Calculated properties

| Compound | Symmetry | Case | Method | V/N [Å³ per atom] | experiment |
|---|---|---|---|---|---|
| anhydrous lithium hydroxide | P4/nmm | - | HSE06 hybrid DFT | 9.4 | volume 9.08 Å³/atom (diffraction) |
| CsFeI7Sb | R3m | - | DFT (PBE) | 49.5 | - |
| B5CNa | P4mm | - | DFT (PBE) | 9.7 | - |
| F3Li3MoO3 | R3 | - | r2SCAN meta-GGA | 10.2 | - |
| MgRh2H6 | I4/mmm | - | r2SCAN meta-GGA | 8.9 | - |
| B3FeHf | Cmcm | - | r2SCAN meta-GGA | 9.3 | - |
| MnAlB4 | P6/mmm | - | r2SCAN meta-GGA | 8.4 | - |
| KTlCu2S2 | P4/nmm | - | r2SCAN meta-GGA | 21.1 | - |
| Cr3TcO8 | Cmmm | - | r2SCAN meta-GGA | 9.9 | - |
| CsF4Mn | P4/mmm | - | r2SCAN+U | 16.8 | CsF4Mn (P4/nmm): volume 16.66 Å³/atom (diffraction) |
| BiBr2CuS | Cmcm | spin-restricted | r2SCAN+rVV10 | 23.4 | - |
| Al4EuGd3 | I4/mmm | - | DFT (PBE) | 24.6 | - |